[band alignment in G0W0 (on r2SCAN's bands)] Cd₅(SH)S₄Cl in Pmn2₁, orthorhombic, (010) surface plane (remark: about 1.0 eV more on a face of like energy): E_vac − E_VBM at the G0W0 level = 7.18 eV, EA (G0W0, most stable surface) = 4.37 eV
[r²SCAN] Lu2Hf2O7 in C2/m: total magnetic moment per atom = 0.00 μB/atom
[r2SCAN+U] GeMo₃₁O₄₇N in P1, triclinic: total magnetic moment per atom = 0.04 μB/atom
[r²SCAN] Ba₂Pt in Pnma, orthorhombic: formation energy per atom = -0.72 eV per atom
[r²SCAN] Zr₃O in P6₃22, hexagonal: formation energy per atom = -1.51 eV per atom
[r²SCAN] KCa₂Au₄ in I4/mmm, tetragonal, (001) surface plane: surface energy = 0.36 J m⁻²
[r²SCAN] Sc₂B₂Bi in P-6m2, hexagonal: bulk elastic modulus = 113 GPa
[r²SCAN] ReO in P-3m1, trigonal, no spin: formation energy per atom = -1.13 eV per atom
[r²SCAN] La₃Th₂Ge₃ in P6₃/mcm, hexagonal: total magnetic moment per atom = 0.31 μB/atom
[r²SCAN] Y3Pd5 in Cmcm: modulus of elasticity in shear = 26 GPa, Young's modulus = 71 GPa
[r2SCAN+U] Mg₂Ni₂Ta₂O₉ in P3c1, trigonal, (10-12) surface plane: surface energy = 1.29 J m⁻²
[r²SCAN] LiYb₆Cu₂₂ in Fm-3m, cubic: calculated E_g = 0.00 eV
[r2SCAN+rVV10] Cs₃Sr₂Ta₃O₁₀ in P2₁/m, monoclinic: total magnetic moment per atom = 0.00 μB/atom
[r2SCAN+rVV10] Cs4Bi2O5 in Cmcm, (021) surface: surface energy = 0.16 J m⁻²
[G0W0 with spin-orbit coupling] orthorhombic CaZrO₃: calculated E_g = 6.28 eV
[r2SCAN+D4] HfMo₆S₁₄Br₆Cl₆ in R-3m, rhombohedral: modulus of elasticity in shear = 9 GPa, Young's modulus = 24 GPa
[the study of doping limits (r2SCAN+rVV10, against HSE06's band edges)] LiInSiTeSe₃ in P1, triclinic: E_F − E_V at the p-type doping limit = 0.82 eV, E_C − E_F at the n-type doping limit = 1.00 eV, minimum of the electron and hole doping limits = 0.82 eV
[HSE] Ta₂O₅ in C2/m, monoclinic: volume per atom = 14.1 Å³/atom; vs experiment: Ta2O5 (Pmmm): volume 12.73 Å³/atom (diffraction)
[r²SCAN] LaTaC2 in Pnma, (001) surface: vacuum work function = 3.97 eV
[r²SCAN] Pb2Ru2O7 in Fd-3m, (111) surface: surface energy = 0.80 J m⁻²
[HSE] NaCdInBr₄ in Pnma, orthorhombic: calculated E_g = 3.12 eV
[r²SCAN] SrCa₂O₃ in P-3m1, trigonal (remark: without LO-TO splitting): top zone-centre optical mode = 503 cm⁻¹
[r²SCAN] KAu₅ in P6/mmm, hexagonal: modulus of elasticity in shear = 31 GPa, Young's modulus = 83 GPa
[derived from HSE06, and from the study of self-trapping (r2SCAN, with the carrier's self-interaction removed)] LiLa₅Si₄ON₁₀ in P1, triclinic: calculated E_g − STH level depth = 2.73 eV